Simulation summary

AlB5N6 in Amm2 by vdW-DF → computed smallest direct gap 3.242 eV
ordered Mg0.5Zn0.5O in #156 by revPBE → computed smallest direct gap 1.887 eV; vs measured: Mg0.5Zn0.5O (alloy, P63mc): band gap 4.5 eV (film)
Cd1 O3 S1 in #11, using the PbSO3 cell parameters by HSE06@PBE → computed smallest direct gap 3.627 eV
Ga7InAs8 in Pm by HSE06@PBE → computed smallest direct gap 0.986 eV